Computed values

NiSi2 (Fm-3m); GGA-PBEsol; formation energy per atom -0.44 eV/atom; vs experiment: formation enthalpy -87.7 kJ/mol, or -0.303 eV/atom (thermochemical value of Oelsen and Samson-Himmelstjerna)
La3NbO7 (Cmcm); SevenNet-0 (machine-learned potential); formation energy per atom -3.32 eV/atom
InSn3 (Fm-3m, No. 225); r²SCAN (remark: doubtful: the k-mesh, or the interpolation on it, may be too coarse); formation energy per atom 0.20 eV/atom
HfNbN2 (P-6m2); PET-OMat-S (machine-learned potential); formation energy per atom -1.42 eV/atom
HfZrN2Cl2 (R3m); PBE+D3(BJ); formation energy per atom -1.97 eV/atom
Sb3AsTa4O16 (P2, No. 3); MACE-MPA-0 (machine-learned potential); formation energy per atom -2.39 eV/atom
h-WO3 (P6/mmm, No. 191); r2SCAN+rVV10; formation energy per atom -2.27 eV/atom; vs experiment: WO3 (α): formation enthalpy -842.9 kJ/mol (298 K)
ordered Ga0.5Al0.5Sb0.25As0.75 (Fmm2, No. 42); GGA-PBEsol; formation energy per atom -0.29 eV/atom
ordered K0.5Na0.5Bi4O6I (Immm, No. 71); GGA-PBE; formation energy per atom -1.08 eV/atom
TiGe2O6 (C2, No. 5); MACE-MPA-0 (machine-learned potential); formation energy per atom -2.26 eV/atom
ordered In0.4Ga0.6P0.2As0.8 (R3m, No. 160); r²SCAN; formation energy per atom -0.41 eV/atom
ordered Na2Mo0.5W0.5O4 (F-43m, No. 216); GGA-PBEsol; formation energy per atom -2.13 eV/atom
CoNiSi4 (R-3m, No. 166); rev-vdW-DF2 (remark: doubtful: it includes the strain energy of another functional's geometry); formation energy per atom -0.43 eV/atom
Sc4Ti3O12 (R-3, No. 148); r²SCAN (remark: doubtful: it includes the strain energy of another functional's geometry); formation energy per atom -3.57 eV/atom
GeBiSbTe4 (P2, No. 3); PET-OMat-S (machine-learned potential); formation energy per atom -0.06 eV/atom
In3Se2S (Cm, No. 8), 2D sheet, 1 ML; PBE+D3(BJ); formation energy per atom -0.46 eV/atom
AgTlTe (Pnma); r²SCAN; formation energy per atom -0.26 eV/atom; vs experiment: formation enthalpy -63.6 kJ/mol (298 K, EMF)
FeB-type TiSi; GGA-PBEsol (remark: doubtful: it includes the strain energy of another functional's geometry); formation energy per atom -0.85 eV/atom; vs experiment: formation enthalpy -39.2 kcal/mol (orthorhombic)
Pt3Se2S4, 2D sheet; r²SCAN (remark: doubtful: it includes the strain energy of another functional's geometry); formation energy per atom -0.44 eV/atom
ZrTi3Te4P2, sheet; GGA-PBEsol; formation energy per atom -0.98 eV/atom
ordered BiSbSe1.5Te1.5 (Pm, No. 6); PET-OMAD-S+D3(BJ) (machine-learned potential); formation energy per atom -0.24 eV/atom
ordered PtIn1.5Al0.5 (Cmmm, No. 65); LDA (remark: doubtful: it includes the strain energy of another functional's geometry); formation energy per atom -0.53 eV/atom
AlGa5P3As3 (Cm, No. 8); PBEsol+D3 (remark: doubtful: it includes the strain energy of another functional's geometry); formation energy per atom -0.36 eV/atom
AuCuAl2 (P2_1/m, No. 11); LDA (remark: doubtful: it includes the strain energy of another functional's geometry); formation energy per atom -0.28 eV/atom